Computed values

In the lab, Br (Cmce) shows a volume of 32.57 Å³/atom (123 K, diffraction). Within HSE06+D3, Br [I4/m, tetragonal] is found to have a volume of 40.7 Å³ per atom.
MgTe2 [R-3m] was studied in DFT-HSE06, where its calculated band gap equals 0.00 eV.
Within DFT-r2SCAN, Li2MgI4 [Cmmm] (remark: doubtful) is found to have a hole mass (harmonic mean over directions) of 0.764 m_e.
Within OFR2, MnCoPtAl [F4̄3m, cubic] (+1% (110) biaxial strain) is found to have a net magnetic moment of 1.25 μB per atom.
Within DFT-r2SCAN, KYIn₂Cl₆ [R3, rhombohedral] (ordered, space group R3, 100% unlike pairs) is found to have a lattice constant a of 7.809 Å, a lattice constant c of 18.48 Å, a density of 2.912 g/cm³ and a mean distance to the nearest neighbour of 2.781 Å.
Within HSE06+BSE, Mg2Al2O5 [P63/mmc] is found to have a reflectance at 589 nm of 7.833 % and a refractive index at 589 nm of 1.777.
GePb₁₀C₃ [R3m, rhombohedral] was studied in rev-vdW-DF2, where its volume equals 27.5 Å³ per atom.
Within PET-OMat-S (machine-learned potential), Cs₂MgPbP₂ [P4̄m2, tetragonal] is found to have a bulk modulus of 17 GPa.
Within DFT-r2SCAN, Sr₆IrO [P3̄1m, trigonal] is found to have a density of states within about 0.2 eV of the Fermi level of 0.625 states/eV per atom.
Within DFT-PBEsol, Ni3O2 [Cmcm] is found to have a calculated band gap of 0.00 eV.
Mg4Au3Al [R-3m] was studied in DFT-HSE06, where its density of states within about 0.2 eV of the Fermi level equals 0.225 states/eV per atom.
Within B3PW91, ordered In₀.₂₅Ga₀.₇₅P₀.₅Sb₀.₅ [Cmm2, orthorhombic] (-1.5% axial strain in the [100] direction) is found to have a calculated smallest direct gap of 0.756 eV.